First-principles data

compound; symmetry; system; experiment; method; result
CsScMnBr6 (cesium scandium manganese bromide); No. 149; -; -; MS0; highest spin moment of any atom 4.553 Bohr magnetons
wolframite-type gallium tantalate; No. 13; Ga-site Pt (Pt_Ga), 1 out of 4; -; r2SCAN+D3(BJ); ΔE_sub 5.35 eV
Cs2Li3At5; No. 12; (010) surface plane, 4.8 Å thick layer; -; r2SCAN; surface energy γ 0.11 J m⁻²
TiNbWAl5; P4/mmm; -; -; HSE06; density of states within about 0.4 eV of the Fermi energy 0.384 states/eV per atom
intermetallic IrCu2; No. 164; (0001) surface plane, 12.6 Å thick layer; -; PET-OMat-S (machine-learned potential); surface energy γ 1.79 J m⁻²
NaSrAs (sodium strontium arsenide); No. 216; -; NaSrAs (P-62m): volume = 27.04 Å³/atom (diffraction); SOGGA; average volume per atom 30.2 Å^3/atom
delta-Pd2Al3; -; Pd-site Ge (Ge_Pd), x_Ge = 5.56%; -; r2SCAN; density of states within about 0.4 eV of the Fermi energy 0.203 states/eV per atom
CsY2TlSe4 (cesium yttrium thallium selenide); No. 187; -; -; PBEsol; bulk modulus B0 41 GPa
intermetallic Ta8W; No. 139; (100) surface plane, 9.8 Å thick layer; -; PET-OMAD-S (machine-learned potential); surface energy γ 2.70 J m⁻²
intermetallic Ba2Au; No. 139; Ba-site La (La_Ba), 1 out of 18; -; SOGGA; density of states within about 0.4 eV of the Fermi energy 0.950 states/eV per atom
intermetallic Sc3CoZn2; No. 123; -; -; HISS; theoretical VBM–CBM gap 0.00 eV
intermetallic TiPt5; -; thin film exposing the (100) face, approximately 10 Å thick, with Cu on the outermost Pt sites; -; r2SCAN; density of states within about 0.2 eV of the Fermi energy 0.661 states/eV per atom